Simulation summary

We ran HSE06 on CaMg2P2 in No. 164 and found that its V/N is 21.5 Å³/atom. When TiGeO3 in No. 160 is calculated with r²SCAN+rVV10, the V/N is 12.1 Å³/atom. We ran r²SCAN+rVV10 on ScAlBr4Cl2 in No. 5 and found that its V/N is 27.4 Å³/atom. We ran r2SCAN on AlW6O15F6 in R-3 and found that its V/N is 13.8 Å³/atom. When Ta2MoN3 in No. 189 is calculated with r2SCAN, the V/N is 10.6 Å³/atom. We ran r2SCAN on BeSiO3 in No. 21 and found that its V/N is 9.1 Å³/atom. When NaBiTeSe in No. 216 is calculated with r²SCAN+rVV10, the V/N is 29.0 Å³/atom. We ran r2SCAN on NaFeNb2O6 in No. 137 and found that its V/N is 11.3 Å³/atom. When In4Sn2RuSi2O9 in No. 139 is calculated with r²SCANh, the V/N is 13.5 Å³/atom. Measurements on TaO2 (I41/a) find a volume of 11.31 Å³/atom (diffraction). We ran r²SCAN+rVV10 on TaO2 in No. 12 and found that its V/N is 13.4 Å³/atom. When KNaRuOsO6 in No. 186 is calculated with r²SCAN+rVV10, the V/N is 12.9 Å³/atom. We ran r2SCAN on ThZr6Ni7In3PbBi3 in No. 146 and found that its V/N is 20.3 Å³/atom. When La8Sn4O3 in Pmm2 is calculated with r²SCAN+rVV10, the V/N is 28.0 Å³/atom. We ran r²SCAN+U on NiCr2O7 in No. 63 and found that its V/N is 15.8 Å³/atom. We ran r2SCAN on double perovskite LiLa2NbO6 and found that its V/N is 12.9 Å³/atom. When Nb2V4O9 in No. 165 is calculated with r²SCANh, the V/N is 10.8 Å³/atom.